We ran GW (G₀W₀@LDA) on B1 lithium chloride (3 GPa) and found that its theoretical bandgap energy is 9.50 eV. In the lab, LiCl (Fm-3m) at ambient pressure shows a band gap of 9.4 eV.